- AgH in F4̄3m, #216: r2SCAN+rVV10 formation energy from the elements 0.20 eV/atom
- TiW2B4 in Immm: r2SCAN meta-GGA magnetization M 0.00 Bohr magnetons per atom
- Ca on 3-plane ZnS on Si(110): our DFT code (PBE) Schottky barrier height for electrons 0.694 eV, decimal logarithm of the density of states at the middle of the band gap 12.88 per eV and cm², work per unit area to separate the interface into two free surfaces 1.04 J/m^2
- Ge solute in (001)-oriented Si (−4% strain) in contact with H at Δμ = −0.145 eV: VASP (PBE) surface formation energy 0.367 J/m^2, clearing chemical potential -0.900 eV, distance from a phase boundary 0.087 eV, ΔE_seg -0.0335 eV
- NbO₂Br(010) surface in Ama2, #40: HSE06, with the vacuum from r2SCAN+rVV10 E_vac − E_VBM (HSE06) 7.90 eV, HSE06 electron affinity of the most stable surface 5.26 eV
- LaPd in I4₁/amd, #141: r2SCAN meta-GGA formation energy from the elements -0.82 eV/atom; vs measured: LaPd (Cmcm): formation enthalpy = -0.79 eV/atom (298 K, high temperature calorimetry)
- Ra₂Pd₂PtTl(103̄) surface in Cm, #8: r2SCAN meta-GGA E_surf 0.56 J/m^2
- Ca₄AsCl₅ in Cmmm, #65: r2SCAN+rVV10 average volume per atom 27.2 Å³/atom
- ZnF₂ in Fm3̄m, #225: r2SCAN meta-GGA average volume per atom 10.3 Å³/atom; vs measured: ZnF2 (P42/mnm): volume = 11.55 Å³/atom (diffraction)
- BN: monolayer hexagonal BN with 2 B and 2 O added, and 1 N removed, structure 6a1f10: r2SCAN meta-GGA energy relative to the starting structure -0.33 eV
- Hf2ON2 in P3m1: HSE06 hybrid DFT magnetization M 0.00 Bohr magnetons per atom
- HfZrBi in P4/nmm, #129: r2SCAN+rVV10 formation energy from the elements -0.16 eV/atom
- layer of silicon 35 nm thick, doped with 4×10²⁰ cm⁻³ phosphorus on a substrate with 5×10¹⁸ cm⁻³ gallium and annealed at 1180 °C for 0.001 s: r2SCAN solubility by mass action in a pair-diffusion simulation active surface dopant concentration Ns 26.3 10¹⁹ cm⁻³
- Ti6CP2 in C2/m: r2SCAN meta-GGA average volume per atom 14.1 Å³/atom
- CaVO₃(OH) in P1, #1: r2SCAN meta-GGA ρ 3.07 g/cm³, energy above the convex hull of competing phases 17 meV/atom, cohesive energy of the solid 5.50 eV/atom
- LiBaF3 in Pm-3m: r2SCAN+rVV10 ρ 5.38 g/cm³, energy above the convex hull of competing phases -38 meV/atom, cohesive energy of the solid 5.15 eV/atom; vs measured: density = 5.237 g/cm³ (cubic, 293 K, X-ray density)
- as-grown Ge:Ga (Ga concentration 10^20.11 cm⁻³, growth at 800 °C): our DFT code (r2SCAN) (remark: an upper limit) compensating charge density (log10 of the value in cm⁻³) 12
- Cu₂WTe₄ in I4̄2m, #121: r2SCAN+rVV10 average volume per atom 27.8 Å³/atom
- Zn4SiTe6 in P21: HSE06 hybrid DFT theoretical minimum direct energy gap 1.89 eV
- diamond (111) with mixed Cl/F/H termination (1/3 ML each) under +1% strain: DFT (PBEsol) grafting energy (ΔE_graft) 0.838 eV per site
- RbAl(SeO₄)₂ in P3̄, #147: r2SCAN meta-GGA self-trapped hole (STH) binding energy 0.99 eV, STH level depth 2.73 eV
- SrSnS2 in P21/c: r2SCAN+rVV10 magnetization M 0.00 Bohr magnetons per atom
- Co₂PbP₂ in I4/mmm, #139: r2SCAN meta-GGA average volume per atom 16.5 Å³/atom
- Cs2Li3InO4 in Ibam: evGW0 from r2SCAN minimum direct band gap (evGW0) 5.62 eV
- SrNd₄S₅F₄ in P4/nmm, #129: r2SCAN meta-GGA ρ 5.53 g/cm³, energy above the convex hull of competing phases 43 meV/atom
- PbFCl-type CaBrF in P4/nmm, #129: r2SCAN+rVV10 ρ 3.89 g/cm³, energy above the convex hull of competing phases -45 meV/atom, cohesive energy of the solid 4.86 eV/atom
- Mo₂GaC MAX phase: r2SCAN meta-GGA ρ 8.58 g/cm³, cohesive energy of the solid 5.55 eV/atom, DOS at EF 0.542 per eV per atom; vs measured: density = 8.79 g/cm³ (theoretical density from lattice parameters)
- ScGaS₃ in P3̄m1, #164: HSE06 hybrid DFT theoretical minimum direct energy gap 1.86 eV
- BaTa₂O₃(AsO₄)₂ in R32, #155: DD-r2SCANH with spin-orbit coupling Eg^dir − Eg (DD-r2SCANH) 0.03 eV
- GaAs with 25% AlAs, doped with 10^18.8 cm⁻³ Be, grown at 900 °C with anion share 0.55 and 10^−1 bar of hydrogen, annealed at 400 °C: VASP (PBEsol) supersaturation expressed as a chemical potential difference -0.804 eV
- Ca₃Cu₂Si₂ in P3̄m1, #164: r2SCAN meta-GGA ρ 2.87 g/cm³, energy above the convex hull of competing phases 19 meV/atom, cohesive energy of the solid 3.75 eV/atom, DOS at EF 0.40 per eV per atom
- Li2Ca4O5 in P-3m1: an optimally tuned hybrid (PBE-based) theoretical difference between the minimum direct gap and the fundamental gap with the optimally tuned hybrid functional 0.45 eV, tuned fraction of short-range exact exchange 28.7 %, spread of the WF selected for tuning 1.16 Å²